Simulation summary

crystal & space group & system & method & remark & volume [Å³ per atom] & experimental value \\
\hline
ordered Ga0.8Al0.2As & I-4 & - & GGA-PBEsol & - & 23 & - \\
ordered MgS0.6Se0.4 & Cm & - & LDA & - & 23 & - \\
NaBC & P63/mmc & +1.5% biaxial strain parallel to (0001) & TM & - & 10 & - \\
Zn4Hg3S6Se & R3m & at 1 GPa & r2SCAN+rVV10 & - & 22 & - \\
SnGePb & P3m1 & - & r²SCAN & - & 33 & - \\
TiZnO3 & P-1 & - & GGA-PBEsol & - & 14 & - \\
Ti5Cd & P-6m2 & P = 10 GPa & optB88-vdW & - & 16 & - \\
MoTiNb2 & Fm-3m & - & optB88-vdW & - & 17 & - \\
Al2BeTe3Se & P1 & uniaxial strain ε = +1.5% along [100] & PET-MAD-S 1.6 (machine-learned potential) & - & 28 & - \\
BiBaSe3 & Imma & - & GGA-PBEsol & - & 31 & BiBaSe3 (P212121): volume = 30.14 Å³/atom (diffraction) \\
Hg7S3Te4 & Imm2 & - & Stillinger-Weber (force field) & - & 30 & - \\
La3SnO & Pm-3m & +1.6% biaxial strain in the (001) plane & HSE06 & - & 26 & - \\
Al2Pt2CoLa & Cccm & - & r²SCAN & - & 17 & - \\
GaZn2Ca3 & P4/mmm & +0.5% biaxial strain parallel to (100) & HISS & - & 26 & - \\
S & C2221 & +0.75% biaxial strain parallel to (001) & LDA & - & 22 & unstrained S (Fddd): volume = 25.52 Å³/atom (diffraction) \\
YIn4GaN6 & C2/m & - & r²SCAN & - & 12 & - \\
ZnSn3O4 & Amm2 & -3% biaxial strain parallel to (001) & rVV10 & - & 18 & - \\
TiTe2 & R3m & - & HSE06+D3(BJ) & - & 25 & TiTe2 (P-3m1): volume = 26.76 Å³/atom (diffraction) \\
Rb2TiBrCl5 & I4mm & - & r²SCAN & - & 29 & - \\
LuLaZnSiO6 & R3 & - & WC & - & 11 & - \\
NiBaO3 & P63mc & - & optB88-vdW & doubtful & 13 & volume = 13.20 Å³/atom (diffraction) \\
InRu2Nb & Fm-3m & - & r²SCAN & - & 16 & - \\
GaIr3YGd & R3m & - & GGA-PBEsol & - & 18 & - \\
SnGeSSe & R3m & P = 1.5 GPa & SCAN+rVV10 & - & 23 & - \\